Y4Pd4AlBi [P4/m], uniaxial [100] strain of +1.5%
functional: PW91
atomic volume: 22.4 Å3/atom

BaSrHfTiO6 [F-43m], at 5 GPa
functional: GGA-PBEsol
atomic volume: 12.8 Å3/atom

YAl5N6 [P-3m1]
functional: GGA-PBEsol
atomic volume: 9.3 Å3/atom

DyFe3Zn2 [P6/mmm]
functional: GGA-PBE
atomic volume: 15.4 Å3/atom

Fe (elemental iron) [Fm-3m]
functional: PET-OMat-S (machine-learned potential)
atomic volume: 10.3 Å3/atom
observed: Fe (Im-3m): volume 11.84 Å³/atom (diffraction)

SnSi2O6 [C2]
functional: PW91
atomic volume: 14.9 Å3/atom

LaScO3 (lanthanum scandium oxide) [P3m1]
functional: r²SCAN
atomic volume: 13.9 Å3/atom
observed: LaScO3 (Pnma): volume 13.31 Å³/atom (diffraction)

GeSiN2O [Cm], +2% biaxial strain parallel to (001)
functional: CHGNet 0.3.0+D3(BJ) (machine-learned potential)
atomic volume: 13.0 Å3/atom

Li2PdIn [F-43m]
functional: PET-OMat-S (machine-learned potential)
atomic volume: 16.4 Å3/atom

RbYF4 [R-3m]
functional: GGA-PBE
atomic volume: 17.7 Å3/atom

Li12Sc4SO11 [Amm2]
functional: GGA-PBEsol
atomic volume: 11.6 Å3/atom

MoSSe [P-6m2]
functional: PET-OMAD-S+D3(BJ) (machine-learned potential)
atomic volume: 17.4 Å3/atom

In6PAs5 [P3m1]
functional: r2SCAN+D3(BJ)-ATM
atomic volume: 27.7 Å3/atom

Pb2ZrTiO6 [P4/mmm]
functional: GGA-PBE
atomic volume: 13.6 Å3/atom

CsPbBrCl2 perovskite [P4/mmm], -2% biaxial strain parallel to (100)
functional: GGA-PBEsol
atomic volume: 35.7 Å3/atom

In4NAs3 [R3m]
functional: LDA
atomic volume: 24.0 Å3/atom

WMoS2Se2 [Pm], +2% biaxial strain parallel to (001)
functional: GFN1-xTB (tight binding)
remark: doubtful: it relaxed to a cell whose proportions differ from the given one's by over 8%
atomic volume: 18.9 Å3/atom

HfSiC2 [P3m1]
functional: GGA-PBEsol
atomic volume: 13.0 Å3/atom

In2MnFeO6 [R3]
functional: GGA-PBE
remark: not the ground state
atomic volume: 11.4 Å3/atom

NbVO5 [Pnma], +1.2% biaxial strain in the (001) plane
functional: GGA-PBEsol
atomic volume: 16.6 Å3/atom

CdHgS2 [P-4m2], uniaxial [110] strain of +2%
functional: Stillinger-Weber (force field)
atomic volume: 25.2 Å3/atom

Ru8GeSi7 [R3]
functional: MACE-MPA-0 (machine-learned potential)
atomic volume: 13.4 Å3/atom

Li2InSb [P4/mmm]
functional: SCAN
remark: doubtful: the k-mesh, or the interpolation on it, may be too coarse
atomic volume: 19.9 Å3/atom

Ga4P3As [P3m1]
functional: GFN1-xTB (tight binding)
atomic volume: 22.9 Å3/atom

Nb2Se3Te [P3m1], +1% biaxial strain parallel to (0001)
functional: PBE+D3(BJ)
atomic volume: 22.0 Å3/atom

MoGeSi [I4mm]
functional: r²SCAN
atomic volume: 14.2 Å3/atom

ScGaAlN3 [Imm2]
functional: GGA-PBE
atomic volume: 10.0 Å3/atom

Li3CuO3 [P42/mnm]
functional: PET-OMat-S+D3(BJ) (machine-learned potential)
atomic volume: 9.4 Å3/atom

rock-salt InN [Fm-3m]
functional: GGA-PBE
atomic volume: 12.9 Å3/atom
observed: InN (P63mc): volume 15.39 Å³/atom (diffraction)

Ti2SiGe [Pmmm], +1% biaxial strain parallel to (001)
functional: GGA-PBE
atomic volume: 15.5 Å3/atom

YIn2BN4 [Cm], under an applied pressure of 6 GPa
functional: GGA-PBEsol
atomic volume: 11.7 Å3/atom

KBiHf2O6 [Pmm2], at 7.5 GPa
functional: GGA-PBEsol
atomic volume: 13.3 Å3/atom